formula; symmetry; system; lab value; functional; remark; result
perovskite GdScO3; -; +3% [100] uniaxial strain; unstrained GdScO3 (Pnma): highest zone-centre phonon = 669 cm⁻¹ (single crystal, polarized Raman scattering at room temperature); r2SCAN; without LO-TO splitting; highest Γ-point phonon frequency 649 cm^-1
MgRh2PtB; P4/mmm, No. 123; -; -; PBEsol; -; "min. optical phonon freq. at Γ (imag. as negative) 94.35 cm^-1; basal-plane resistivity due to electron-phonon scattering at 300 K 23.41 uOhm cm; phonon resistivity ρph parallel to c at T = 300 K 31.59 uOhm cm; electron-phonon coupling constant λ 0.399; electronic mean free path ℓ at 300 K 5.338 nm"